## ordered Ni₂Ge₀.₇₅Si₀.₂₅ (Imm2, No. 44), at 6 GPa
PBEsol results
longest Ni–neighbour distance in the first coordination sphere: 2.624 Å
ΔV/V: -2.708 %

## TaTiSe2Te2 (P3m1)
LDA results
electronic density of states near the Fermi level (within about 0.2 eV): 0.770 states/eV per atom

## BaPbHfZrO6 (Pmmm)
PBEsol results
remark: doubtful
harmonic mean of the directional hole effective masses: 0.555 m0

## Sr2PbSnO6 (I4/m)
PBEsol results
volume per atom: 14 Å3/atom

## In₂GeSiO₇ (Cm, No. 8)
LDA results
electron band mass: 0.29 m0

## NiFe₃B₄ (Pm, No. 6)
WC results
electronic density of states near the Fermi level (within about 0.2 eV): 0.580 states/eV per atom
spin polarization P close to the Fermi level: -62.74 %
maximum atom-resolved spin moment: 1.004 μB

## ordered Sn₀.₂₅Ge₀.₇₅ (P4̄m2, No. 115), +2% uniaxial strain along [110], other dimensions held
r²SCAN results
electronic density of states near the Fermi level (within about 0.2 eV): 0.031 states/eV per atom

## NiTiHfSi₂ (I4̄m2, No. 119)
PBEsol results
volume per atom: 15 Å3/atom

## ordered TiSi₀.₅Ge₀.₅ (P6̄m2, No. 187)
optB88-vdW results
remark: doubtful
electronic density of states near the Fermi level (within about 0.2 eV): 0.420 states/eV per atom

## antimony pentafluoride (P6₃/mmc, No. 194)
optB88-vdW results
remark: doubtful
harmonic mean of the directional hole effective masses: 8.422 m0

## tungsten triselenide (P6/mmm, No. 191)
PW91 results
remark: doubtful: it includes the strain energy of another functional's geometry
relative energy E_rel (reference: P4/ncc structure): 264.3 meV atom⁻¹

## ordered In₀.₇₅Ga₀.₂₅Se, sheet
HSE06@PBE results
remark: doubtful
ionization energy: 6.4 eV

## NbBa₂BiO₆ (P4/mmm, No. 123)
HSE03 results
theoretical energy band gap: 0.0 eV
observed: NbBa2BiO6 (double perovskite, R-3): band gap 2.8 eV (film, 300 K, UV-vis-NIR absorption)

## 2H-tungsten diselenide
PET-MAD-S 1.6+D3(BJ) (machine-learned potential) results
volume per atom: 21 Å3/atom
observed: volume 20.15 Å³/atom (diffraction)

## hexagonal tungsten carbide (P6̄m2, No. 187)
MACE-MPA-0 (machine-learned potential) results
elastic modulus C44: 231.2 GPa
Poisson's ratio (Voigt–Reuss–Hill average): 0.280
longitudinal sound velocity vl (polycrystalline): 7.260 km/s
S-wave velocity of the polycrystalline material: 4.013 km/s
θD from elastic constants: 613.2 K
observed: C44 328 GPa (single crystal, ultrasonic pulse-echo), Poisson's ratio 0.22 (298 K), longitudinal speed of sound 7060 m/s (ceramic, hot-pressed armor-grade), transverse speed of sound 4.4 km/s (ceramic, 98.5% dense, sound velocity measurement), Debye temperature 493 K (calorimetric)

## alpha-Al2O3 (R-3c)
PBEsol results
remark: doubtful
harmonic mean of the directional hole effective masses: 1.188 m0

## YSc₄N₅ (Immm, No. 71)
SevenNet-0 (machine-learned potential) results
G_VRH: 103.7 GPa
polycrystalline Young's modulus (Hill): 264.4 GPa
Poisson's ratio (Voigt–Reuss–Hill average): 0.275
longitudinal sound velocity vl (polycrystalline): 8.512 km/s
S-wave velocity of the polycrystalline material: 4.742 km/s
θD from elastic constants: 682.9 K

## InSc₂N₃ (P3̄m1, No. 164), +3% biaxial strain in the (0001) plane, other dimensions held
r2SCAN+D3(BJ) results
low-frequency dielectric constant: 56

## Tl₄As₃ (R3̄m, No. 166), on the lattice of Sn4As3
PBEsol results
remark: doubtful
electronic density of states near the Fermi level (within about 0.2 eV): 0.533 states/eV per atom

## In3ScAl2N6 (Cm)
PET-OMAD-S (machine-learned potential) results
G_VRH: 61.32 GPa
polycrystalline Young's modulus (Hill): 161.9 GPa
Poisson's ratio (Voigt–Reuss–Hill average): 0.320
longitudinal sound velocity vl (polycrystalline): 6.544 km/s
S-wave velocity of the polycrystalline material: 3.364 km/s
θD from elastic constants: 471.4 K

## KFe2BiAs (I4mm), +2.25% biaxial strain in the (100) plane, other dimensions held
WC results
net spin moment: 0.8 Bohr magnetons per atom

## 2H-calcium digermanide, +3% biaxial strain in the (0001) plane, other dimensions held
PBE results
theoretical energy band gap: 0.0 eV

## WMoSe4, sheet
HSE06@PBE results
theoretical lowest direct bandgap: 1.927 eV

## In₃P₂As (P3m1, No. 156)
GW (G0W0@PBE) results
theoretical energy band gap: 0.8 eV

## Sc₂GeSiO₇ (Cm, No. 8), at 8 GPa
PBE results
lowest ω_opt(Γ) (< 0 if imaginary): 111.3 cm-1
average high-frequency dielectric constant: 3.704
orientationally averaged refractive index in the long-wavelength limit: 1.924

## RbCsGeI₆ (F4̄3m, No. 216), on the lattice of CsRbSnI6
MACE-MPA-0 (machine-learned potential) results
remark: without LO-TO splitting
highest optical phonon frequency at Γ: 107 cm-1

## β-Ni₂ThP₂, +2.25% biaxial strain in the (100) plane
SevenNet-l3i5 (machine-learned potential) results
volume per atom: 16 Å3/atom

## β-silicon nitride (P6₃/m, No. 176), started as P63
vdW-DF results
relative energy E_rel (reference: P63/m structure): 0.00 meV atom⁻¹

## In₃ScO₆ (R32, No. 155), R32 order with 50% unlike pairs
TPSS results
electron band mass: 0.24 m0

## AlInSc₃N₅ (R3m, No. 160)
PET-OMat-S (machine-learned potential) results
remark: without LO-TO splitting
highest optical phonon frequency at Γ: 665 cm-1

## ordered AlP₀.₈As₀.₂ (I4̄m2, No. 119)
PBE results
remark: without LO-TO splitting
highest optical phonon frequency at Γ: 460 cm-1

## CuK₅Se₃ (P6̄2m, No. 189)
PBEsol results
remark: without LO-TO splitting
highest optical phonon frequency at Γ: 196 cm-1